| Compound | Symmetry | Case | experiment | Method | Remark | Result |
|---|---|---|---|---|---|---|
| TiCrMnC | P4/nmm, tetragonal | - | - | r2SCAN | - | bulk modulus 125 GPa |
| potassium cobalt formate | C2/c, monoclinic | - | - | r2SCAN+U | - | bulk modulus 29 GPa |
| LaSc(BH4)6 | R32, rhombohedral | - | - | r2SCANh | - | formation energy -0.3 eV/atom |
| LaGeNbSe5 | P-1, triclinic | - | - | r2SCAN+rVV10 | the magnetic order is undecided | magnetic moment 0.1 μB/atom |
| germanium(IV) oxide | Pnma, orthorhombic | - | GeO2 (rutile, P42/mnm): band gap 4.68 eV (10 K, optical absorption) | HSE06 | - | calculated band gap 4.2 eV |
| Be4Co3Al5O16 | Pm, monoclinic | - | - | r2SCAN+U | - | formation energy -2.7 eV/atom |
| NiBe2 | P4/mmm, tetragonal | - | - | r2SCAN | - | shear modulus 126 GPa; Young's modulus 303 GPa |
| Au2RuTe3 | Cm, monoclinic | - | - | r2SCAN+rVV10 | - | volume 23 Å³/atom |
| MgCrSi | P4/nmm, tetragonal | - | - | r2SCAN | - | shear modulus 50 GPa; Young's modulus 124 GPa |
| Au2Ga2SiO4 | P3 | - | - | r2SCAN | - | magnetic moment 0.0 μB/atom |
| TaVI6 | Fdd2, orthorhombic | - | - | r2SCAN | - | bulk modulus 8 GPa |
| Sr3NiO5 | P21/m, monoclinic | - | - | r2SCAN+U | - | density 5.31 g/cm³; energy above competing phases 84 meV/atom |
| SrTiIrO6 | P312, trigonal | - | - | r2SCAN | - | formation energy -2.2 eV/atom |
| NiCu3 | R-3m | - | - | r2SCAN | - | shear modulus 67 GPa; Young's modulus 178 GPa |
| Sc3AlCrN5 | P3m1, trigonal | - | - | r2SCAN | - | formation energy -1.8 eV/atom |
| La2Cr2B3 | C2/m, monoclinic | - | - | r2SCAN | - | formation energy -0.3 eV/atom |
| Nd2NiHfAs2F4 (10-12) | P3m1, trigonal | spin-paired calculation | - | r2SCAN | may be polar | surface energy 1.4 J/m2 |
| Ag3Mn(NO3)F6 (-111) | P1, triclinic | - | - | r2SCAN | may be polar | surface energy 0.4 J/m2 |
| BaPdSc2O6 | P-1, triclinic | - | - | r2SCAN | - | formation energy -2.7 eV/atom |
| Ni4Pd (01-15) | R-3m, rhombohedral | - | - | r2SCAN+rVV10 | - | surface energy 2.0 J/m2 |
| Fe2Ni2Ir | P2/m, monoclinic | - | - | r2SCAN | - | density 11.66 g/cm³; energy above competing phases 46 meV/atom; cohesive energy 5.26 eV/atom; states at Fermi level 0.54 per eV per atom |
| Os2SnB | Pmmn | - | - | r2SCAN | - | bulk modulus 230 GPa |
| YBiFeMoO7 | Cc | - | - | r2SCAN+rVV10 | - | largest atomic moment 3.79 μB; magnetisation 0.00 T; lead of parallel spins over the best other order -44 meV per magnetic atom |
| Ta4N | C2/c, monoclinic | - | - | r2SCAN | - | formation energy -0.6 eV/atom |